First-principles data

Formula & Symmetry & Case & Method & Remark & Calculated energy gap [eV] & expt. \\
\hline
monoclinic Mg2GeSiN4 & Pc & - & HSEsol & - & 4.87 & - \\
antiperovskite GaFe3N & Pm-3m & ferromagnetic & r²SCAN & - & 0.00 & - \\
tetragonal Cu2CaSr2Bi2O8 & I4/mmm & - & LDA & - & 0.00 & - \\
GaAl2N3 & I-4m2 & - & HSE06@PBE & - & 4.53 & GaAl2N3 (alloy, P63mc): band gap = 4.87 eV (film, optical transmittance and reflectance) \\
WO2 & - & two-dimensional crystal & r²SCAN & - & 1.50 & - \\
tetragonal Fe2Ge3 & P-4c2 & - & PBE & doubtful: the gap is so narrow that the bands may be crossed or inverted & 0.14 & - \\
tetragonal InLiO2 & P4/nmm & +1.5% biaxial strain in (001), no Poisson relaxation & HSE06@PBE & - & 2.62 & unstrained InLiO2 (tetragonal, I41/amd): band gap = 4.0 eV (powder, UV-vis diffuse reflectance) \\
monoclinic PtZrSe4 & C2/m & - & PBE+D3(BJ) & - & 0.00 & - \\
trigonal ordered CdS0.75Te0.25 & P3m1 & -3.6% isotropic strain within the (0001) plane & PBEsol0 & - & 0.77 & - \\
monoclinic SnGe2SiO8 & C2/m & uniaxial strain ε = +0.5% along [001] & HSE06@PBE & - & 3.71 & - \\
monoclinic Na4SiGeO6 & Cm & at p = 3 GPa & r2SCAN+D3(BJ) & - & 4.00 & - \\
monoclinic ordered Ge0.75Si0.25 & Cm & - & PBEsol & - & 0.29 & - \\
W2Mo2S3Se5 & Pm & -2.4% biaxial strain in the (001) plane & HSE06@PBE & - & 1.27 & - \\
orthorhombic InBa2SbSe5 & Cmc21 & +3% biaxial strain in (001), no Poisson relaxation & HSE06@PBE & - & 1.23 & unstrained InBa2SbSe5 (Cmc21): band gap = 1.92 eV (powder) \\
orthorhombic Se & Pmma & -1.2% isotropic strain within the (100) plane & LDA & - & 0.00 & unstrained Se (hexagonal, P3121): band gap = 1.74 eV (300 K) \\
orthorhombic NiCoSi2 & Pmm2 & - & LDA & - & 0.00 & - \\
orthorhombic LiCH3S3 & Pna21 & - & r2SCAN+D3(BJ) & - & 2.72 & - \\
Pb3TeO6 & Cmcm & - & r²SCAN & - & 1.41 & - \\
cubic AlIr4Ti & F-43m & - & LDA & - & 0.00 & - \\
trigonal NbReTe4 & P3m1 & at p = 3 GPa & r2SCAN+rVV10 & - & 0.00 & - \\
ZrTi7N8 & C2/m & - & PBEsol & - & 0.00 & - \\
trigonal Sn2GeSeTe2 & P-3m1 & - & LDA & - & 0.00 & - \\
trigonal Sn3Au7Ag2 & P3m1 & - & PBEsol & - & 0.00 & - \\
rhombohedral ScLiF4 & R-3m & shear strain of +3% between the [0001] and [1-100] directions & LAK & - & 6.66 & - \\
cubic NbTaK2O6 & Fm-3m & at p = 2.5 GPa & LDA & - & 1.79 & KTa0.5Nb0.5O3 (alloy) at ambient pressure: band gap = 3.6 eV \\
tetragonal GaSc2YN4 & I4/mmm & - & LDA & - & 0.37 & - \\
cubic SrSnO3 & Pm-3m & +2% uniaxial strain along [001] & HSE06@PBE & - & 2.53 & unstrained SrSnO3 (orthorhombic, Pnma): optical gap = 3.88 eV (powder, UV-Vis reflectance) \\
hexagonal NaK5Te3 & P-62m & constrained to the K5NaSe3 lattice & HSE06@PBE & - & 2.10 & - \\
NbW2Mo3C6 & P3m1 & +1.5% uniaxial strain along [11-20] & revTPSS & - & 0.00 & - \\
wurtzite CdSe & P63mc & +1.6% biaxial strain in the (11-20) plane & HSE06@PBE & - & 1.29 & unstrained CdSe (α, P63mc): band gap = 1.74 eV (298 K) \\
monoclinic Ti3Se2O4 & C2 & -3% isotropic strain within the (001) plane & PBE0 & - & 3.07 & - \\
tetragonal HfSrO3 & - & uniaxial strain ε = +2.25% along [100] & HSE06@PBE & - & 5.70 & unstrained HfSrO3 (cubic perovskite, Pm-3m): band gap = 6.1 eV \\